The (010) surface plane of WNbO₄ (Cmmm) (3.5 Å film) was studied in GGA-PBEsol, where its mean nearest-neighbour (NN) spacing equals 1.956 Å, its slab thickness between the outermost nuclei equals 2.640 Å and its minimum interatomic distance equals 1.910 Å.
A (11-20)-oriented film of LaLuO₃ (about 8 Å thick (on the ordered crystal's own axes), with Y for the outermost La) was studied in RPBE, where its ionisation energy equals 4.19 eV.
Within GGA-PBE, RbTlBi2O4 (C2) is found to have a unit-cell edge length a of 7.916 Å, a cell parameter along the c axis of 5.992 Å, a mass density of 6.942 g/cm3, a mean nearest-neighbour (NN) spacing of 2.291 Å and a mean interatomic distance between rubidium and its 4 nearest neighbouring atoms of 2.888 Å.
Within GGA-PBEsol, a neutral N vacancy (next to 6 Nb) in TaNbN2 (P-3m1) (32-atom cell, from the pure elements) is found to have a formation energy E_f of 3.24 eV.
Within LAK, PtPd₃Si₄ (Cmc2₁) is found to have an electronic density of states near the Fermi level (within about 0.4 eV) of 0.251 states/eV per atom.
Within GGA-PBE, Ga2O3 (R-3) (remark: doubtful: it includes the strain energy of another functional's geometry) is found to have a formation energy per atom of -1.71 eV per atom. Experiment gives Ga2O3 (C2/m) a formation enthalpy of -1080 kJ/mol (298 K).
The (10-11) surface of rhombohedral Bi (R-3m) (18.9 Å film) was studied in DFT-LDA (remark: doubtful: it includes the strain energy of another functional's geometry), where its surface energy equals 0.59 J m⁻². When Bi (phase not stated) is measured, the mean surface energy is 0.501 J/m² (509 to 518 K).
The (100) surface plane of SrHBr (P4/nmm) (12.5 Å film) was studied in PBE+D3 (remark: doubtful: it includes the strain energy of another functional's geometry), where its surface energy equals 0.61 J m⁻².
Within revPBE, a (0001) film of Pb (about 12 Å thick) is found to have a work function φ of 3.39 eV.
The (001) surface plane of Ru₂Rh (C2/c) (10.6 Å film) was studied in LDA (VWN), where its electronic density of states near the Fermi level (within about 0.2 eV) equals 1.186 states/eV per atom.
The (11-20) surface plane of CuPt-type InGaAs₂ (6.2 Å film) was studied in GGA-PBEsol, where its computed band-gap energy equals 0.28 eV. Experimentally, bulk Ga0.5In0.5As (alloy, F-43m) has a band gap of 0.75 eV.
Within RPBE, the (11-20) surface plane of MoP (P-6m2) (6.5 Å film) is found to have a computed band-gap energy of 0.00 eV. In experiments on bulk MoP (P-6m2), the band gap is 0 eV (a metal, no gap).
Al6As3Sb2P (Cm) was studied in B3LYP, where its computed band-gap energy equals 2.36 eV.
A cesium atom occupying a barium lattice site (Cs_Ba) in frankdicksonite (BaF₂) (25% Cs) was studied in BLYP, where its net spin magnetisation per cell equals 1 μ_B and its maximum spin magnetic moment on a single atom equals 0.119 μ_B.
Within GGA-PBEsol, Al2GaN3 (I4/mmm) is found to have a unit-cell edge length a of 2.903 Å and a cell parameter along the c axis of 12.34 Å.
Within PBE+D3(BJ), Sb4SSe2Te3 (Cm) (remark: without LO-TO splitting) is found to have a highest phonon wavenumber at q = 0 (without LO–TO splitting) of 212 1/cm.
Within RPBE, a (11-20)-oriented film of AgAl₃ (about 10 Å thick) is found to have an electronic density of states near the Fermi level (within about 0.2 eV) of 0.432 states/eV per atom.
The (001) surface of Ir2SbAsS2 (P21) (5.9 Å film) was studied in PBE0@PBE, where its electron affinity (EA) equals 4.12 eV.
Co2NiAgAl4 (Pmmm) was studied in GGA-PBEsol, where its formation energy per atom equals -0.46 eV per atom.
A nitrogen atom occupying an oxygen lattice site (N_O) (next to 1 Ge and 2 Hf) in HfGeO₄ (Cmmm) (6.25% N) was studied in AM05 (remark: doubtful), where its computed max. energy gap near EF equals 0.733 eV.
Within PBE+D3, Cs₂SnGeCl₆ (P4/mmm) is found to have a mh* (harmonic average over directions) of 0.094 m0.
Within GGA-PBEsol, a sheet of WS2 is found to have an electron affinity (EA) of 3.76 eV.
Within GGA-PBE, Mg₁₀AlIn₃ (Cm) is found to have a mean interatomic distance between indium and its 10 nearest neighbouring atoms of 3.065 Å and a mean interatomic distance between aluminum and its 10 nearest neighbouring atoms of 2.990 Å.
Within r2SCAN+SOC, Sc₃InGa₂N₆ (Cm) (remark: doubtful: it includes the strain energy of another functional's geometry) is found to have a formation energy per atom of -1.09 eV per atom.
Within GGA-PBE, the (001) surface plane of B1 ZnO (4.3 Å film) is found to have a mean nearest-neighbour (NN) spacing of 2.134 Å, a slab thickness between the outermost nuclei of 2.212 Å and a minimum interatomic distance of 2.134 Å.
The (110) surface plane of zincblende AlN (9.3 Å film) was studied in RPBE, where its electron affinity (EA) equals 2.78 eV. When AlN (phase not stated) is measured, the electron affinity is 1.9 eV (clean surface, approximate).
The (100) surface of LaNi2As2 (P4/nmm) (4.2 Å film) was studied in MACE-MPA-0 (machine-learned potential), where its surface energy equals 0.88 J m⁻².
PdSe₂ (Pa-3) was studied in RPBE, where its electronic density of states near the Fermi level (within about 0.4 eV) equals 0.593 states/eV per atom.
A nitrogen atom occupying a sulfur lattice site (N_S) in PdSeS (P2₁/c) (1 in 8) was studied in rVV10, where its substitution energy E_sub equals 2.32 eV.
A nanosheet of MgZnBr₄ (C2/m) (1 layer) was studied in PBE+D3(BJ), where its formation energy per atom equals -1.32 eV per atom.
Within PET-OMat-S (machine-learned potential), Ni₂SiGe (Pmc2₁) is found to have a polycrystalline transverse sound velocity of 2.845 km/s and an elastic Debye temperature θD of 405.0 K.
The (100) surface plane of Sr₂HfRuO₆ (I4/m) (11.2 Å film) was studied in MACE-MPA-0 (machine-learned potential), where its surface energy equals 1.16 J m⁻².